DFT results

r2SCAN meta-GGA predicts that CdPb$_{3}$S$_{4}$ (space group No. 25) has a formation energy from the elements of -0.65 eV per atom.

DFT (PBEsol) predicts that CaK$_{2}$H$_{4}$ (space group No. 139) has a formation energy from the elements of -0.34 eV per atom.

SOGGA gives Cd3Hg3S4Te2 (space group P3m1) a formation energy from the elements of -0.30 eV per atom.

DD-r2SCANH predicts that SnAt$_{2}$ (space group No. 166) (same cell size and shape as PbAt$_{2}$) has a computed minimum direct band gap of 1.934 eV.

DFT-LDA predicts that GaCuTeS (space group No. 9) ((001) biaxial strain, ε = +2%) has a computed energy gap of 0.35 eV.

DFT (PBEsol) gives Pb$_{2}$HgMgAs$_{4}$ (space group No. 82) ((001) biaxial strain, ε = -0.5%) a mean atomic volume of 29.3 Å³/atom.

DFT (PBEsol) predicts that Ti3NbC2N2 (space group R-3m) has a formation energy from the elements of -1.37 eV per atom.

r2SCAN meta-GGA predicts that Mo$_{2}$Ta$_{2}$ZrC$_{5}$ (space group No. 12) has a minimum first-shell coordination distance d$_{min}$ of Zr of 2.271 Å and a maximum distance from Zr to its first-shell neighbors of 2.299 Å.

DFT-LDA gives Ag$_{2}$Co$_{4}$MoTi (space group No. 115) a computed energy gap of 0.00 eV.

WC predicts that Sr$_{3}$AsClBr$_{2}$ (space group No. 123) (remark: doubtful: it includes the strain energy of another functional's geometry) has a formation energy from the elements of -1.98 eV per atom.

r2SCAN meta-GGA gives CuZn$_{3}$La$_{4}$ (space group No. 25) a mean atomic volume of 26.3 Å³/atom.

WC predicts that Sn$_{2}$InAg$_{9}$ (space group No. 187) has an electronic density of states near the Fermi level (within about 0.4 eV) of 0.303 states/eV per atom.

r2SCAN meta-GGA gives ZnSr$_{2}$N$_{2}$O$_{8}$ (space group No. 12) a mean atomic volume of 13.1 Å³/atom.

SCAN+rVV10 gives V$_{3}$B$_{4}$ (space group No. 71) (+1.5% shear deformation between [001] and [010]) a computed energy gap of 0.00 eV.

DFT (PBEsol) predicts that CaAl2S4 (space group I422) (-1.6% uniaxial strain along [100]) has a static relative permittivity of 12.0.

SOGGA gives Mg$_{5}$SrP$_{4}$ (space group No. 164) a m$_{h}$* (harmonic average over directions) of 0.296 m₀.

r2SCAN meta-GGA gives Al$_{2}$In$_{3}$As$_{5}$ (space group No. 12) a formation energy from the elements of -0.18 eV per atom.

r2SCAN meta-GGA predicts that zircon-type ZrSiO$_{4}$ has an isotropic shear modulus μ (Hill approximation) of 107.3 GPa, a Young's modulus (Voigt–Reuss–Hill average) of 278.2 GPa, an elastic stiffness c11 of 421.5 GPa, an elastic stiffness c12 of 66.28 GPa and an elastic stiffness c13 of 154.2 GPa. Experimentally, it has a shear modulus of 109 GPa (zircon, single crystal, 298 K, isotropic average, nonmetamict), a Young's modulus of 207 GPa (zircon, ceramic, 5-15% porosity), a C11 of 426.8 GPa (single crystal, 295 K, adiabatic), a C12 of 69.2 GPa (zircon) and a C13 of 149.5 GPa (ultrasonic pulse superposition and phase comparison).

DFT (PBEsol) predicts that ZnPt$_{3}$Sr$_{2}$Sb$_{4}$ (space group No. 115) has an electronic density of states near the Fermi level (within about 0.2 eV) of 0.299 states/eV per atom.

MS2 predicts that NiIrZr$_{2}$Ge$_{4}$ (space group No. 6) has an electronic density of states near the Fermi level (within about 0.2 eV) of 0.341 states/eV per atom.

DFT (PBEsol) predicts that CuCo$_{3}$Zr$_{8}$ (space group No. 21) has a formation energy from the elements of -0.25 eV per atom.

HSE06 hybrid DFT predicts that Mg2ZnSb2 (space group P3m1) has a formation energy from the elements of -0.34 eV per atom.

HSE06+BSE gives Ga$_{5}$H$_{9}$ (space group No. 107) a ground-state direct-exciton binding energy of 0.609 eV, an E$_{opt}$ (first bright exciton) of 2.649 eV, a R at 589 nm of 16.20 % and a n(589 nm) of 2.348.

OFR2 gives VLuO$_{3}$ (space group No. 62) (P = 10 GPa) an electronic density of states near the Fermi level (within about 0.4 eV) of 0.399 states/eV per atom, a near-E$_{F}$ spin polarization of 99.92 % and a highest spin moment of any atom of 1.792 Bohr magnetons. In the lab, VLuO3 (Pnma) at ambient pressure shows an ordered moment of 1.2 μB (single crystal, for V, single-crystal neutron diffraction and spherical neutron polarimetry).